DFT results

According to LDA, hexagonal antiperovskite Ba$_{3}$NaN (-1% biaxial strain in the (10-10) plane) has a DOS near E$_{F}$ (about ±0.2 eV) of 0.648 states/eV per atom, an elastic strain energy of 0.608 meV/atom and a mean in-plane stress σ$_{∥}$ (positive = tensile) of -0.327 GPa.

According to PBE, Sn$_{2}$NiCuAg$_{4}$ in Pm (+2.4% biaxial strain in the (100) plane, other dimensions held) has an avg. NN distance r$_{NN}$ of 2.771 Å, a d$_{min}$(Ni–first shell) of 2.678 Å and a longest Ni bond length in the first coordination shell of 3.321 Å.

At the HSE06 level, ZrHfPb$_{2}$O$_{6}$ in P4/mmm shows a theoretical band-gap energy of 3.51 eV.

According to PBE, PtIrMn$_{3}$Mo$_{3}$ in Pm has an average volume per atom of 13.8 A^3/atom.

According to PET-OMat-S (machine-learned potential), Nb$_{2}$TaHfN$_{4}$ in P2/m (at 10 GPa) has an average volume per atom of 10.8 A^3/atom.

According to PET-OMat-S+D3(BJ) (machine-learned potential), InSc$_{2}$N$_{3}$ in P-3m1 has an energy per atom referenced to the C2/m-ordered phase with 44% unlike pairs of -3.566 meV/atom.

According to PBE, Ruddlesden-Popper Sr2TiO4 in I4/mmm has an average volume per atom of 14.0 A^3/atom. As measured, Sr2TiO4 (I4/mmm) has a volume of 13.58 Å³/atom (diffraction).

According to MACE-MPA-0+D3(BJ) (machine-learned potential), GaIn$_{3}$Se$_{2}$S$_{2}$ in R3m (+3% biaxial strain in the (0001) plane) has an average volume per atom of 28.3 A^3/atom.

According to GW (G0W0@PBE), GaLaSrO$_{4}$ in I4mm has a theoretical band-gap energy of 5.23 eV.

According to PBE, AlGaNi$_{6}$ in P4/mmm (at 3 GPa) has a DOS near E$_{F}$ (about ±0.2 eV) of 0.773 states/eV per atom, a spin polarisation near the Fermi level of -49.52 % and a largest atomic spin magnetic moment of 0.267 μB.

At the PBEsol level, TaAgO$_{3}$ in R-3c shows a highest Γ-point phonon frequency of the simulation cell of 901.0 cm^-1.

At the MS2 level, BiNbLi$_{2}$O$_{6}$ in R-3 shows a hole effective mass m$_{h}$* harmonically averaged over directions of 1.950 m0.